Li₂GeO₃ (No. 36) / AM05 / bulk modulus K: 67 GPa
CaAl4O7 (C2/c) / r²SCAN+D4 / length of lattice vector a: 12.813 Å / b lattice parameter: 8.852 Å / c: 5.436 Å / ∠(a, c): 106.41 degrees [experiment: a = 12.894, b = 8.89, c = 5.449 Å (powder, X-ray diffraction, on the paper's own axes)]
InN / DFT (r2SCAN) / enthalpy of formation: -0.10 eV per atom [experiment: formation enthalpy = -4.8 kcal/mol (298 K)]
413 MAX phase Ti₄AlN₃ / RPBE / C33: 350 GPa / C44: 149 GPa / C66: 146 GPa
rutile GeO2 (P42/mnm) / HSE06, Reuss's bound, as under hydrostatic pressure / bulk modulus K: 245 GPa [experiment: bulk modulus = 258.85 GPa (rutile, 293 K, adiabatic, Hill average of single-crystal constants, ultrasonic pulse)]
dhcp La / LAK / atomic volume: 42.9 A^3/atom [experiment: volume = 37.42 Å³/atom (diffraction)]
LuN (No. 225) / DFT (PBE) / length of lattice vector a: 4.772 Å [experiment: a = 4.765 Å (rocksalt)]
ZnB₁₂O₂₄H₁₀ (No. 14) / vdW-DF-cx / enthalpy of formation: -1.98 eV per atom
pyrochlore Ti₂Y₂O₇ / vdW-DF-cx / C33: 349 GPa / C44: 102 GPa / C66: 102 GPa [experiment: C44 = 97.18 GPa (single crystal, resonant ultrasound spectroscopy)]
γ-CuI (No. 216) / r²SCAN, corrected for spin-orbit coupling / theoretical E_g^dir: 1.52 eV [experiment: band gap = 2.95 eV]
KAsSe₂ (No. 9) / r²SCAN+D4 / enthalpy of formation: -0.71 eV per atom
CaTaO2N (Pmc21) / DFT (r2SCAN) / theoretical band gap: 1.98 eV [experiment: CaTaO2N (perovskite, Pnma): optical gap = 2.4 eV (powder, 298 K, diffuse reflectance onset)]